Calculated properties

orthorhombic MgBaSiS4 (I222) | r2SCAN+rVV10 | net magnetic moment 0.00 μB per atom
tetragonal tellurium (Te) (I4/mmm) | PBE | density 6.43 g/cm³ | energy above competing phases 72 meV/atom | cohesive energy 2.34 eV/atom | states at Fermi level 0.54 per eV per atom [experimental value: Te (P3121): cohesive energy 46 kcal/mol (298 K); Te (hexagonal, P3121): density 6247 kg/m³]
BiF5 (P4/nbm) | r2SCAN+rVV10 | volume 10.9 Å³ per atom [experimental value: BiF5 (I4/m): volume 15.26 Å³/atom (diffraction)]
orthorhombic Cu2CsBr3 (Cmcm) | r2SCAN+rVV10 | density 4.95 g/cm³ | energy above competing phases 1 meV/atom | cohesive energy 3.18 eV/atom
trigonal Mg2BaSb2 (P-3m1) | HSE06 | calculated least direct gap 2.13 eV | density 4.40 g/cm³ | energy above competing phases -124 meV/atom [experimental value: density 4.47 g/cm³ (Al2CaSi2 type, X-ray density)]
rhombohedral Ti2AlCsO6 (R3m) | r2SCAN | density 4.18 g/cm³ | energy above competing phases 83 meV/atom | cohesive energy 6.14 eV/atom
Fe2IrH (P-3m1), double counting: fixed, kelvin: 600 | PBEsol+DMFT at 600 K with a fixed double counting | magnetic ions' share of the states at the poorer edge of the gap by DMFT, taken as 0 if there is no gap or a wide band sets it 0.0 %
(110)-oriented D022 vanadium trialuminide surface | r2SCAN | work function 4.08 eV
YFeSi (P4/nmm) | PBE | volume 17.7 Å³ per atom
monoclinic niobium pentabromide (NbBr5) (C2/m) | HSE06 | calculated band gap 2.41 eV [experimental value: NbBr5 (phase not stated): band gap 2.0 eV]
hexagonal SnCoNaO4 (P-6), spin-unpolarized | r2SCAN | volume 10.5 Å³ per atom
rhombohedral GdKCs4O4 (R3) | PBE | largest atomic moment 6.74 μB | magnetisation 0.26 T | lead of parallel spins over the best other order 0.0 meV per magnetic atom
tetragonal RbH2I2 (P-4m2) | HSE06 | calculated band gap 2.26 eV
monoclinic AuO (P2_1/c) | r2SCAN | formation energy -0.11 eV per atom
cubic NbNa3S4 (I-43m) | PBE | net magnetic moment 0.00 μB per atom
monoclinic MnVP4 (Cm) | r2SCAN | largest atomic moment 1.73 μB | magnetisation 0.00 T | size of the spin polarisation at Fermi level 0.0 % | lead of parallel spins over the best other order -29 meV per magnetic atom